First-principles data

According to r2SCAN, BeHg3S4 (Amm2) has a calculated band gap of 0.52 eV.
At the HSE06 level, the (1 0 0) surface plane of AcZn2VN4 (I-42m, tetragonal) (10.7 Å thick layer) shows a calculated band gap of 1.69 eV.
According to PBEsol+DMFT, the (1 0 0) surface plane of SmRuGe (P4/nmm, tetragonal) (4.3 Å thick layer) (remark: 4f levels left out) has a calculated band gap of 0.00 eV.
At the r2SCAN level, the (0 1 0) surface plane of LiNd2O3H (Immm, orthorhombic) (3.6 Å thick layer) shows a calculated band gap of 1.40 eV.
According to LDA, the (1 0 0) surface plane of LaPdNiSb2 (P4/nmm, tetragonal) (9.1 Å thick layer) has a calculated band gap of 0.00 eV.
At the HISS level, the (10-10) surface plane of Sc3Ir2Co (P-3m1, trigonal) (3.9 Å thick layer) shows a calculated band gap of 0.00 eV.
According to r2SCAN, SrCaNH (Imma, orthorhombic) has a calculated band gap of 1.66 eV.
At the HSEsol+SOC level, the (1 0 0) surface plane of La3Ir (Pnma, orthorhombic) (3.7 Å thick layer) shows a calculated band gap of 0.00 eV.
According to PBEsol, ordered Hf3.5Zr0.5SiC2 (Cm, monoclinic) has a calculated band gap of 0.00 eV.
At the r2SCAN0 level, LaYScAlO6 (R3, rhombohedral) shows a calculated band gap of 7.15 eV.
At the rMS-RPBEl level, the (11-20) surface plane of BaSiF6 (barium fluosilicate) (R-3m, rhombohedral) (14.4 Å thick layer) shows a calculated band gap of 7.70 eV.
At the HISS level, ordered Cd0.5Hg0.5S0.5Se0.5 (Pmn21, orthorhombic) shows a calculated band gap of 1.29 eV.
According to HSE06, the (0 0 1) surface plane of Zr2NiCu (P21/m, monoclinic) (5.9 Å thick layer) has a calculated band gap of 0.00 eV.
At the HSE06 level, the (1 1 0) surface plane of Mn2CoSn (F-43m, cubic) (6.3 Å thick layer) shows a calculated band gap of 0.00 eV.
According to r2SCAN, ordered Mg0.25Cd0.5Zn0.25O (Cmmm, orthorhombic) has a calculated band gap of 0.46 eV.
At the HSEsol level, HfTaS3Se (Pm, monoclinic) shows a calculated band gap of 0.00 eV.
At the r2SCAN level, Ir2CoPtGe4Si4 (P2/m, monoclinic) shows a calculated band gap of 0.00 eV.
At the r2SCAN level, ordered Mg0.5Hg0.25Zn0.25Se0.5S0.5 (C2, monoclinic) shows a calculated band gap of 1.90 eV.
According to vdW-DF3-opt1, Ta2NbAsP2 (Amm2, orthorhombic) has a calculated band gap of 0.00 eV.
At the HSE06 level, a (100) thin film of TiIrAl2 (~8 Å thick, outermost Al replaced by Ge) shows a calculated band gap of 0.00 eV.
According to HSE06, the (11-20) surface plane of CaPdCuZn (R3m, rhombohedral) (8.5 Å thick layer) has a calculated band gap of 0.00 eV.
At the HSEsol level, the (10-10) surface plane of V2W7 (P-3m1, trigonal) (15.2 Å thick layer) shows a calculated band gap of 0.00 eV.
According to HSE06, α-PbO2-type SnO2 (Pbcn) has a calculated band gap of 3.22 eV. As measured, SnO2 (Pbcn) has a band gap of 3.74 eV (film, optical transmission).
At the MGGAC level, CdZn5Se4Te2 (P31m, trigonal) shows a calculated band gap of 2.31 eV.
At the LDA level, an ultrathin sheet of ordered Ga2S1.5Te1.5 (Cm, monoclinic) (number of layers: 1) shows a calculated band gap of 0.00 eV.
At the HSEsol level, the (1 0 0) surface plane of CsPb2Cl5 (Immm, orthorhombic) (4.3 Å thick layer) shows a calculated band gap of 4.54 eV. In the lab, bulk CsPb2Cl5 (I4/mcm) shows an optical gap of 4.46 eV (powder, diffuse reflectance onset).
According to HSE12s, the (1 0 0) surface plane of NbMo2Al8 (C2/m, monoclinic) (4.5 Å thick layer) has a calculated band gap of 0.00 eV.
At the N12 level, the (1 0 0) surface plane of BaAuZnGa2 (I-4m2, tetragonal) (9.2 Å thick layer) shows a calculated band gap of 0.00 eV.
At the r2SCAN+SOC level, Ca2MgIn6 (P-3m1, trigonal) shows a calculated band gap of 0.00 eV.
At the HISS level, the (0 1 0) surface plane of ordered Hg0.5Zn0.5S (Cm, monoclinic) (5.9 Å thick layer) shows a calculated band gap of 2.85 eV.
According to HSE06@PBE, an ultrathin sheet of ordered GeS0.5Se0.5 (Pmc21, orthorhombic) (2-layer stack) has a calculated band gap of 1.66 eV. Experiment gives bulk GeS0.5Se0.5 (alloy, Pnma) a band gap of 1.28 eV (optical absorption).
At the HSE06 level, the (11-20) surface of NiCu5 (P-3m1) (7.5 Å film) shows a calculated band gap of 0.00 eV.